BaAu11Zn in P-1, neutral Au vacancy (next to 10 Au), 26-atom cell
functional: r2SCAN
average DOS within approximately ±0.4 eV of the Fermi level: 0.269 states/eV per atom

Cu₃Ni₂ in #12
functional: r2SCAN
average DOS within approximately ±0.4 eV of the Fermi level: 0.779 states/eV per atom
spin polarization P close to the Fermi level: -50.86 %
largest local magnetic moment (spin contribution): 0.477 Bohr magnetons

Hf₂OZr₂ in #123
functional: HSE06
average DOS within approximately ±0.4 eV of the Fermi level: 0.544 states/eV per atom

CaRh2 in Fd-3m, Ta substituting for Ca, 1 in 8
functional: r2SCAN
average DOS within approximately ±0.4 eV of the Fermi level: 0.783 states/eV per atom

NiSi2 in Fm-3m, Rh substituting for Si, 1 in 32
functional: r2SCAN+rVV10+SOC
average DOS within approximately ±0.4 eV of the Fermi level: 0.229 states/eV per atom

Nb₃Te₄ in #176, Au_Nb, with 16.7% gold
functional: r2SCAN+D3(BJ)
average DOS within approximately ±0.4 eV of the Fermi level: 0.443 states/eV per atom

BaRu₄Sb₁₂ in #204, Fe_Ru, 1-in-8 replacement
functional: r2SCAN
average DOS within approximately ±0.4 eV of the Fermi level: 0.453 states/eV per atom
spin polarization P close to the Fermi level: -5.78 %
cell spin magnetic moment: 2.169 Bohr magnetons
largest local magnetic moment (spin contribution): 2.492 Bohr magnetons

YNiP in P63/mmc
functional: SOGGA11
average DOS within approximately ±0.4 eV of the Fermi level: 0.480 states/eV per atom

Cu3Sn in P63/mmc
functional: v2-sregTM
average DOS within approximately ±0.4 eV of the Fermi level: 0.261 states/eV per atom

Ga6Se3S2 in C2/m
functional: PBEsol
average DOS within approximately ±0.4 eV of the Fermi level: 0.327 states/eV per atom

ordered In₀.₅Ga₀.₅P in #123
functional: LDA
average DOS within approximately ±0.4 eV of the Fermi level: 0.481 states/eV per atom

NiPrZn in #189, Pd_Ni (next to 6 Pr and 3 Zn), with 16.7% palladium
functional: PBEsol
average DOS within approximately ±0.4 eV of the Fermi level: 2.585 states/eV per atom
spin polarization P close to the Fermi level: 71.05 %
cell spin magnetic moment: 12.84 Bohr magnetons
largest local magnetic moment (spin contribution): 1.917 Bohr magnetons

Ag₇Au₂ in #162, In_Ag (next to 10 Ag and 2 Au), 1-in-21 replacement
functional: HSE12s
remark: doubtful
average DOS within approximately ±0.4 eV of the Fermi level: 0.280 states/eV per atom

ordered Mg₀.₇₅Zn₀.₂₅Ga in #2, neutral Oᵢ, 32-atom supercell
functional: r2SCAN
average DOS within approximately ±0.4 eV of the Fermi level: 0.306 states/eV per atom

Ir₂La₅O₁₂ in #12
functional: r2SCAN+rVV10
remark: doubtful: a missing or small moment may come from starting with too little spin, or none
average DOS within approximately ±0.4 eV of the Fermi level: 0.321 states/eV per atom

MgIrPtZn in F-43m
functional: HSE06
average DOS within approximately ±0.4 eV of the Fermi level: 0.233 states/eV per atom

CMo₂ in #162
functional: r2SCAN
average DOS within approximately ±0.4 eV of the Fermi level: 0.634 states/eV per atom

Nb4IrPd3Si4 in Pm, neutral Si vacancy (site 4 of 4), 24-atom cell
functional: LDA
average DOS within approximately ±0.4 eV of the Fermi level: 0.564 states/eV per atom

CoAl3 in Cmcm, neutral Al-on-Co antisite, 24-atom cell
functional: r2SCAN
average DOS within approximately ±0.4 eV of the Fermi level: 0.320 states/eV per atom

As₃BGa₃N in #1, neutral Vac_As (next to 4 Ga), 32-atom supercell
functional: HSE06
average DOS within approximately ±0.4 eV of the Fermi level: 0.142 states/eV per atom

PtSe₈Sn₂Ti in #10, neutral Vac_Se (next to 2 Sn and 1 Ti), 24-atom supercell
functional: rev-vdW-DF2
average DOS within approximately ±0.4 eV of the Fermi level: 0.243 states/eV per atom

GaIn₈Pt₃ in #221, neutral Ga_Pt, 24-atom supercell
functional: optB88-vdW
average DOS within approximately ±0.4 eV of the Fermi level: 0.322 states/eV per atom

N₂SU₂ in #164
functional: r2SCAN
average DOS within approximately ±0.4 eV of the Fermi level: 0.871 states/eV per atom
spin polarization P close to the Fermi level: 98.01 %
largest local magnetic moment (spin contribution): 1.583 Bohr magnetons
observed: ordered moment = 1.4 μB (for U, at 4 K, by neutron diffraction)

Nb₈Pt in #69
functional: r2SCAN+SOC
average DOS within approximately ±0.4 eV of the Fermi level: 0.855 states/eV per atom

Al₆RuSi₂ in #157, neutral Vac_Si, 27-atom supercell
functional: PBEsol
average DOS within approximately ±0.4 eV of the Fermi level: 0.380 states/eV per atom

Al₆IrSi₂ in #157, Pt_Ir, 1-in-6 replacement
functional: HISS
remark: doubtful
average DOS within approximately ±0.4 eV of the Fermi level: 0.200 states/eV per atom

Sc₂SiZn₃ in #69, neutral Vac_Zn (site 1 of 2), 36-atom supercell
functional: vdW-DF2
average DOS within approximately ±0.4 eV of the Fermi level: 0.571 states/eV per atom

SrZn2Al6 in P4/mmm, neutral Sr vacancy, 36-atom cell
functional: v2-sregTM
average DOS within approximately ±0.4 eV of the Fermi level: 0.418 states/eV per atom

Fe3Co4Pd3 in P3m1, Cu substituting for Pd (site 3 of 3), 11.1% Cu
functional: BEEF-vdW
average DOS within approximately ±0.4 eV of the Fermi level: 1.044 states/eV per atom
spin polarization P close to the Fermi level: -67.72 %
largest local magnetic moment (spin contribution): 2.679 Bohr magnetons

AlAuLa in #44
functional: HSE06
average DOS within approximately ±0.4 eV of the Fermi level: 0.466 states/eV per atom

Al₃Au₂Y₃ in #157, Pd_Au, 1-in-6 replacement
functional: LDA
average DOS within approximately ±0.4 eV of the Fermi level: 0.653 states/eV per atom

beta-CNb₂, Hf_Nb, 1-in-18 replacement
functional: LDA
average DOS within approximately ±0.4 eV of the Fermi level: 0.543 states/eV per atom